PbFeO(BO3) (Pnma): calculated and measured properties

Volume: calculated: r²SCAN+U+rVV10 12.41 Å³/atom; MS2 11.47 Å³/atom; optB88-vdW 12.36 Å³/atom; r2SCAN 12.63 Å³/atom; revTPSS 12.4 Å³/atom; BLYP 13.87 Å³/atom; vdW-DF3-opt2 12.18 Å³/atom; PBEsol 12.1 Å³/atom; r²SCANh 12.57 Å³/atom; HSE06 12.84 Å³/atom; LDA 10.62 Å³/atom; PBE0 12.81 Å³/atom; rVV10 12.47 Å³/atom; PBE 13.05 Å³/atom | experiment: 12.43 Å³/atom (diffraction); 12.39 Å³/atom (293 K, diffraction)